First-principles data

A 2D sheet of ordered InSe₀.₅S₀.₅ (two layers, parallel, S over Se) was studied in LDA (remark: doubtful), where its valence band maximum below the vacuum level equals 5.91 eV. TiVB₂ (#26) (1 + 1 superlattice) was studied in WC, where its calculated band-gap energy equals 0.00 eV. BaSrAu₃Al₄As (#25) (1 + 1 superlattice) was studied in PET-OMat-S (machine-learned potential), where its heat of formation equals -0.61 eV per atom. AuInGeSe4 (I-4) was studied in LDA (remark: doubtful: it includes the strain energy of another functional's geometry), where its heat of formation equals -0.27 eV per atom. Within PBEsol, CaPd₂GeSi (#129) is found to have a calculated band-gap energy of 0.00 eV. HfPd3 (Pm-3m) was studied in HSE06, where its calculated band-gap energy equals 0.00 eV. Within r²SCAN+SOC, Mo2C (P-3m1) is found to have a calculated band-gap energy of 0.00 eV. As measured, Mo2C (hexagonal, L'3 type, P63/mmc) has a band gap of 0 eV (a metal, no gap). ordered Mg₀.₅Zn₀.₅S (#156) (1 + 1 superlattice) was studied in r2SCAN, where its Debye temperature from elastic wave velocities equals 352.7 K. K₂CAs₂ (#12) was studied in LDA, where its calculated band-gap energy equals 1.37 eV. rock-salt MgSe was studied in RPA@PBEsol (remark: doubtful: it includes the strain energy of another functional's geometry), where its heat of formation equals -1.49 eV per atom. When it is measured, the formation enthalpy is -293 kJ/mol (powder, tabulated experimental enthalpy). Within HSE06+D3(BJ), 6R-TaS₂ is found to have an atomic volume of 17.9 Å3/atom. Experiment gives TaS2 (Fmm2) a volume of 35.06 Å³/atom (diffraction). Within r2SCAN, ZnCN₂ (#166) is found to have a density ρ of 4.118 g/cm³, a mean NN distance of 1.465 angstrom, a cell length a of 3.240 angstrom, a lattice constant c of 14.03 angstrom and an average distance between Zn and its 6 nearest neighbours of 2.175 angstrom.